First-principles data

r2SCAN+rVV10 gives langasite-type Ba3Zn3(TeO6)(PO4)2 a modulus of elasticity in shear of 37 GPa and a modulus of elasticity in tension of 99 GPa.

r²SCAN gives orthorhombic Ni8Pt8B (Amm2) a maximum magnetic moment on an individual atom of 1.00 μB, a spontaneous magnetization of 0.48 T, a Fermi-level spin polarization magnitude of 61 % and an energy gain of the FM state over the most stable alternative spin configuration of 7 meV per magnetic atom.

As measured, LaNbO4 (monoclinic fergusonite, C2/c) has a band gap of 4.35 eV (powder, UV-vis diffuse reflectance). HSE06 predicts that monoclinic lanthanum niobate (LaNbO4) (P21/c) has a theoretical E_g of 4.73 eV.

r²SCAN predicts that orthorhombic MgHg8Zn3S12 (Fmm2) has a modulus of elasticity in shear of 19 GPa and a modulus of elasticity in tension of 51 GPa.

HSEsol gives orthorhombic Cs15NaPd8I16Cl32 (Imm2) a mass per unit volume of 4.28 g cm⁻³ and a decomposition energy ΔE_d (compound minus competing phases) of 12 meV/atom.

r²SCAN gives rhombohedral Rb2NaSc7Al8F48 (R-3m) a net magnetization of 0.00 Bohr magnetons per atom.

HSE06 with spin-orbit coupling predicts that trigonal CsHf2P3 (P-3m1) has a theoretical E_g of 0.00 eV.

r2SCAN+rVV10 gives Ba2CuP (P63/mmc) a theoretical E_g of 0.00 eV.

r²SCAN gives Sc4Fe3Co (P4/nmm) an E_f of 0.00 eV atom⁻¹.

r²SCAN predicts that tetragonal Sr11As6O2 (P-4m2) has a bulk modulus of 44 GPa.

r²SCAN gives orthorhombic V2TeO7 (P212121) a bulk modulus of 15 GPa.

r²SCAN predicts that hexagonal SrCoAl4 (P6/mmm) has a V/N of 19.2 Å3/atom.

r²SCAN predicts that the tetragonal Mg9Ni4Cu5Sb9 (100) surface (I-4m2) has an E_ad of H using r²SCAN of -0.58 eV.

r²SCAN gives rhombohedral Sc3Nb2N4S2 (R-3m) an E_f of -1.79 eV atom⁻¹.

r2SCAN+rVV10 predicts that tetragonal NbNi2Pd (I4/mmm) has a mass per unit volume of 10.07 g cm⁻³, a decomposition energy ΔE_d (compound minus competing phases) of 66 meV/atom, a cohesive energy of the solid of 5.53 eV atom⁻¹ and a N(E_F) of 0.38 per eV per atom.

r²SCAN predicts that cubic Hf2Pt6B (Fm-3m) has a net magnetization of 0.00 Bohr magnetons per atom.

r2SCAN+U gives orthorhombic Mg5Co2O8 (Immm) (spin-unpolarized) a mass per unit volume of 4.38 g cm⁻³.

HSE06 gives monoclinic Ag5In5Sn2(SO4)12 (P2/m) a theoretical E_g of 3.68 eV.

r²SCAN predicts that LaBiMgTiO6 (R3) has a modulus of elasticity in shear of 71 GPa and a modulus of elasticity in tension of 177 GPa.

r2SCAN+rVV10 predicts that the kesterite Ag2CdSnSe4 (101) surface has a γ_surf of 0.42 J/m².

r2SCAN+rVV10 predicts that tetragonal AgCd3Te4 (I-42m) has a modulus of elasticity in shear of 8 GPa and a modulus of elasticity in tension of 22 GPa.

PBEsol predicts that the cubic CoRhGa2 (331) surface (Fm-3m) has a γ_surf of 1.67 J/m².

r²SCAN predicts that the (111) surface of B2 MgAu (Pm-3m) has a work function Φ of 3.94 eV.

r2SCAN+rVV10 predicts that tetragonal Ga2Al4Sb3As3 (P-4m2) has a net magnetization of 0.00 Bohr magnetons per atom.